crystal & space group & system & experiment & functional & remark & result \\
\hline
yttrium scandium indium nitride Y$_3$Sc$_2$InN$_6$ & No. 8 & - & - & DFT (PBEsol) & - & directional harmonic mean hole mass ⟨1/m$_h$*⟩⁻¹ 0.544 m₀ \\
cubic perovskite BaRuO$_3$ & - & - & a = 4.006 Å (powder X-ray diffraction) & DFT (PBE) & - & density ρ 7.142 g cm⁻³; average nearest-neighbor distance 2.194 Å; unit-cell edge length a 4.053 Å; Ba-site bond length averaged over the 12 nearest neighbours 2.866 Å \\
In2AlAs2Sb & P3m1 & at 2 GPa & - & PET-MAD-S 1.6 (machine-learned potential) & - & cell volume per atom 27.6 Å^3/atom \\
VSnS4 & Cmmm & at 2 GPa & - & DFT (PBEsol) & - & unit-cell edge length a 7.963 Å; lattice parameter b 7.995 Å; c-axis lattice parameter 3.718 Å; density ρ 4.180 g cm⁻³; average nearest-neighbor distance 2.357 Å; distance from vanadium to the closest atom in its first coordination shell 2.317 Å \\
lead silicide PbSi & No. 221 & - & - & RPBE & - & mean density of states in a window of roughly ±0.2 eV centred on E$_F$ 0.603 states/eV per atom; avg. Fermi velocity v$_F$ 12.21 10⁵ m/s \\
lead strontium ruthenium oxide PbSrRu$_2$O$_6$ & No. 225 & at the lattice parameters of BaSrRu$_2$O$_6$ & - & vdW-DF-cx & - & mean density of states in a window of roughly ±0.2 eV centred on E$_F$ 0.528 states/eV per atom; spin polarisation of the electronic states near the Fermi level 13.16 %; largest on-site spin moment 1.117 μ_B \\
GeSi$_7$ & No. 6 & - & - & r2SCAN meta-GGA & - & unit-cell edge length a 6.363 Å; lattice parameter b 3.849 Å; c-axis lattice parameter 6.661 Å; density ρ 2.740 g cm⁻³; average nearest-neighbor distance 2.355 Å; lattice angle β of the conventional cell 90.00 ° \\
molybdenum selenide MoSe$_2$ & - & free-standing 2D crystal, +1.2% in-plane uniaxial strain perpendicular to the shortest lattice vector & - & DFT-LDA & - & conduction-band effective mass 0.53 m₀ \\
Ir$_2$Ni$_2$SiGe$_3$ & No. 6 & P = 4 GPa & - & TPSS & doubtful: the k-mesh, or the interpolation on it, may be too coarse & mean density of states in a window of roughly ±0.2 eV centred on E$_F$ 0.317 states/eV per atom \\
Cs2AuInBr6 & P4/mmm & - & - & PET-OMAD-S (machine-learned potential) & - & polycrystalline shear modulus in the Voigt-Reuss-Hill approximation 12.47 GPa; E$_{Hill}$ 32.87 GPa; elastic constant C$_{11}$ 61.39 GPa; elastic constant C$_{12}$ 16.78 GPa; elastic constant C$_{13}$ 17.68 GPa; elastic constant C$_{33}$ 45.97 GPa \\
barium scandium oxide Ba$_3$Sc$_2$O$_6$ & No. 139 & - & - & rSCAN & - & calculated band gap 2.33 eV \\
cubic BAs & F-43m & +1% biaxial strain in the (001) plane & unstrained BAs (F-43m): volume 13.63 Å³/atom (diffraction) & DFT (PBE) & - & cell volume per atom 14.2 Å^3/atom \\
CaFeOS & No. 36 & - & - & vdW-DF-cx & doubtful: it includes the strain energy of another functional's geometry & formation enthalpy -1.80 eV per atom \\
In$_2$PSb & No. 160 & - & - & DFT (PBEsol) & without LO-TO splitting & highest-frequency Γ mode without LO–TO splitting 293 cm⁻¹ \\
intermetallic LiAg$_7$ & No. 225 & - & - & GFN1-xTB (tight binding) & - & v$_L$ (polycrystal) 3.791 km/s; isotropic aggregate V$_S$ 1.595 km/s; elastic Debye temperature θ$_D$ 203.3 K \\
zirconium tungsten sulfide ZrWS$_2$ & No. 25 & - & - & PET-MAD-S 1.6 (machine-learned potential) & - & cell volume per atom 15.9 Å^3/atom \\
MgGeN$_2$ & No. 156 & -0.5% (0001) biaxial strain & MgGeN2 (Pna21): band gap 4.28 eV (film, optical transmittance) & GW (G0W0 from PBE) & - & calculated lowest direct band-gap energy E$_{dir}$ 1.391 eV \\
gallium tantalum oxide GaTaO$_4$ & No. 141 & - & - & DFT (PBE) & - & conduction-band effective mass 1.58 m₀ \\
Mg3O2Te & P-3m1 & - & - & SevenNet-0 (machine-learned potential) & doubtful: it relaxed to a cell whose proportions differ from the given one's by over 8% & cell volume per atom 14.8 Å^3/atom \\
wurtzite BN & - & - & density 3.49 g/cm³ (wurtzite, calculated from X-ray data), a = 2.55, c = 4.213 Å (w-BN, 298 K, X-ray structural analysis) & DFT (PBE) & - & density ρ 3.450 g cm⁻³; average nearest-neighbor distance 1.567 Å; unit-cell edge length a 2.555 Å; c-axis lattice parameter 4.225 Å; B-site bond length averaged over the 4 nearest neighbours 1.571 Å \\
tin silicide Sn$_7$Si & No. 215 & - & - & HSE03 & - & calculated band gap 0.00 eV \\
vacancy-ordered double perovskite Cs$_2$PbCl$_6$ & No. 225 & P = 6 GPa & - & DFT (PBE) & without LO-TO splitting & highest-frequency Γ mode without LO–TO splitting 291 cm⁻¹ \\
CuAgGeO3 & Pmm2 & - & - & DFT (PBE) & - & formation enthalpy -0.81 eV per atom \\
Si$_5$Ge$_3$Sn$_2$ & No. 160 & uniaxially strained by +2.4% along [0001] & - & r2SCAN meta-GGA & - & energy relative to the unstrained structure 6.103 meV/atom; uniaxial stress (tension positive) 3.508 GPa \\